DFT results

- Cu₂BaGeSe₄ in I222, +0.75% biaxial strain in the (001) plane: DFT (r2SCAN) average volume per atom 26.4 Å^3/atom
- PtMnH₆ in R3̄: hybrid DFT (HSE06) average volume per atom 8.6 Å^3/atom
- SnLa₂PbO₆ in R3: r2SCAN+rVV10 average volume per atom 15.9 Å^3/atom
- CrGe in P2₁3, +1.5% biaxial strain in the (001) plane: DFT-PBEsol average volume per atom 13.2 Å^3/atom
- β-PbO in Pbcm: DFT (LDA) average volume per atom 18.2 Å^3/atom; vs observed: volume 19.22 Å³/atom (diffraction)
- tetragonal SiS₂: SCAN+rVV10 average volume per atom 21.6 Å^3/atom; vs observed: volume 21.34 Å³/atom (diffraction)
- PbSnCaTe₃ in Imm2: PET-OMAD-S (machine-learned potential) average volume per atom 32.2 Å^3/atom
- Mg₂SiO₄ in P3̄m1, +3% biaxial strain in the (0001) plane: r2SCAN+D3(BJ)-ATM average volume per atom 10.8 Å^3/atom; vs observed: unstrained Mg2SiO4 (Pnma): volume 10.37 Å³/atom (diffraction)